With PBE, we obtain for Y3Fe3Sb4 (Fdd2) an average volume per atom of 22.3 Å^3/atom.
Calculations on SrV2C2 (P4mm) (no spin) with r2SCAN yield a calculated band gap E_g of 0.00 eV.
With PBE, we obtain for wurtzite indium monophosphide (P6_3mc) (ε_[0001] = +1.5%, uniaxial) a lattice parameter along the a axis of 4.191 angstrom, a lattice parameter c of 6.999 angstrom, a ρ of 4.549 g/cm³, an average nearest-neighbor distance of 2.580 angstrom, a minimum first-shell coordination distance d_min of P of 2.580 angstrom and a longest P–neighbour distance in the first coordination sphere of 2.604 angstrom. In the lab, InP (P63mc) shows a = 4.142, c = 6.801 Å (nanostructure, X-ray diffraction). In the lab, unstrained InP (zincblende, F-43m) shows a density of 4.78 g/cm³.
With Stillinger-Weber (force field), we obtain for ordered Hg0.25Zn0.75Te (P3m1) (remark: without LO-TO splitting) an ω_max(Γ) of 274 cm^-1.
Calculations on GeSi2N4 (Pm) (P = 10 GPa) with HSE06@PBE yield a calculated band gap E_g of 5.64 eV.
Calculations on C36 Laves phase NbCo2 (ε_[1-100] = +2.4%, uniaxial) with r2SCAN yield a calculated band gap E_g of 0.00 eV. In experiments on unstrained NbCo2 (MgCu2 type, Fd-3m), the band gap is 0 eV (a metal, no gap).
Calculations on Pt3S2Se4 (C2/m) (C2/m order with 50% unlike pairs) with LDA (remark: doubtful: it includes the strain energy of another functional's geometry) yield a ΔH_f of -0.45 eV per atom.
With mBJ, we obtain for La2ScAlO6 (P4/mmm) (P = 4 GPa) (remark: doubtful) a direction-averaged hole mass m_h (harmonic mean) of 0.854 m_e.
With revPBE, we obtain for Mg3Hf2O7 (Cmc2_1) a calculated band gap E_g of 4.72 eV.
With PET-OMat-S (machine-learned potential), we obtain for ZrRuN2 (R-3m) an average volume per atom of 10.7 Å^3/atom.
With PBEsol, we obtain for hcp cobalt metal (P6_3/mmc) a lattice parameter along the a axis of 2.455 angstrom, a lattice parameter c of 3.970 angstrom, a ρ of 9.448 g/cm³, an average nearest-neighbor distance of 2.439 angstrom, a minimum first-shell coordination distance d_min of Co of 2.439 angstrom and a longest Co–neighbour distance in the first coordination sphere of 2.455 angstrom. Experimentally, it has a = 2.51, c = 4.1 Å (α, hcp) and a density of 8.85 g/cm³ (ε, hexagonal).
Calculations on rhombohedral KNbO3 (R3m) with PET-OMat-S (machine-learned potential) yield an average volume per atom of 13.7 Å^3/atom. Experiment gives KNbO3 (P4mm) a volume of 12.98 Å³/atom (diffraction).
Calculations on 4H-carborundum ((0001) plane strained biaxially by +1.5%, remaining dimensions unchanged) with HSE06@PBE yield a calculated direct band gap of 4.403 eV. Measurements on unstrained SiC (cubic, F-43m) find a smallest direct gap of 6.0 eV (300 K).
With PET-OMAD-S (machine-learned potential), we obtain for SnPbZrTiO6 (Imm2) (-1.2% biaxial strain in the (001) plane) a strain-induced change in total energy of 2.153 meV atom⁻¹ and a mean in-plane stress σ_∥ (positive = tensile) of -1.962 GPa.
With MACE-MPA-0 (machine-learned potential), we obtain for ordered Mg0.5Cd0.5SnO3 (R3) (ε_[1-100] = +1%, uniaxial) an average volume per atom of 12.6 Å^3/atom.
With PBE, we obtain for B3As2Sb (Imm2) a K_0 of 118 GPa.